According to LDA, Y4P3Bi in #221 has a volume of 23.5 Å³/atom.
According to PET-MAD-S 1.6+D3(BJ) (machine-learned potential), HfZrTi2S4Se4 in #12 (at 3 GPa) has a volume of 20.6 Å³/atom.
At the r2SCAN+D3(BJ) level, AgSb2F12 in P-1 shows a volume of 14.1 Å³/atom. In experiments on it, the volume is 14.65 Å³/atom (diffraction).
At the PBEsol level, Hf2Pt2Co2ZnGa in #115 (+2.25% uniaxial strain along [110]) shows a volume of 14.7 Å³/atom.
According to r2SCAN-L, Ba4P2S in Fd-3m has a volume of 41.8 Å³/atom.
According to HSE06, CuAl2-type Cr2B (-1% uniaxial strain along [001]) has a volume of 9.0 Å³/atom. When unstrained Cr2B (I4/mcm) is measured, the volume is 9.67 Å³/atom (diffraction).
At the HSE06 level, Fr2KI3 in P-3m1 (P3m1 order with 33% unlike pairs) shows a volume of 56.7 Å³/atom.
At the PET-OMAD-S (machine-learned potential) level, GeSiO4 in #113 (-0.8% biaxial strain in the (001) plane) shows a volume of 8.5 Å³/atom.
At the r2SCAN level, cubic CdSe in #216 (+0.8% biaxial strain in the (110) plane) shows a volume of 29.1 Å³/atom. Experiment gives unstrained CdSe (P63mc) a volume of 28.05 Å³/atom (diffraction).
At the PET-MAD-S 1.6 (machine-learned potential) level, Mg2C in #225 shows a volume of 13.4 Å³/atom.
At the r2SCAN+D3(BJ)-ATM level, C4H4As8 in P21/c (at 6 GPa) shows a volume of 14.5 Å³/atom.
At the PBEsol level, LiAlO2 in R3m shows a volume of 10.1 Å³/atom. In the lab, LiAlO2 (P41212) shows a volume of 10.43 Å³/atom (345 K, diffraction).
At the SevenNet-0 (machine-learned potential) level, Mg2ZrTiIr2Zn2 in #115 shows a volume of 16.4 Å³/atom.
According to r2SCAN+rVV10, C24H16N2 in #14 has a volume of 9.1 Å³/atom. In the lab, it shows a volume of 9.37 Å³/atom (113 K, diffraction).
At the MACE-MPA-0 (machine-learned potential) level, NbRu2Al6 in #69 shows a volume of 14.6 Å³/atom.
According to MACE-MPA-0 (machine-learned potential), InAlBi2 in #31 has a volume of 36.1 Å³/atom.
According to r2SCAN, Ta6O in #12 (at 9 GPa) has a volume of 15.7 Å³/atom.
According to WC, NaSrTiBiO6 in #216 has a volume of 12.9 Å³/atom.
At the PET-OMAD-S (machine-learned potential) level, CsGaSe3 in Cc shows a volume of 32.4 Å³/atom. As measured, CsGaSe3 (P21/c) has a volume of 32.34 Å³/atom (diffraction).
At the PET-OMat-S (machine-learned potential) level, YRhH6 in #166 shows a volume of 8.3 Å³/atom.
At the r2SCAN level, Cs2NaYbI6 in #225 shows a volume of 45.1 Å³/atom.
According to MACE-MPA-0+D3(BJ) (machine-learned potential), C4H6Cl10Ge4 in P-1 (+0.5% uniaxial strain along [010]) has a volume of 20.7 Å³/atom.
At the PBEsol level, Ti5Co2 in #15 (+2% uniaxial strain along [010]) shows a volume of 14.8 Å³/atom.
According to HSE06, AgZn2GaO4 in I-42m (at 4 GPa) has a volume of 12.4 Å³/atom.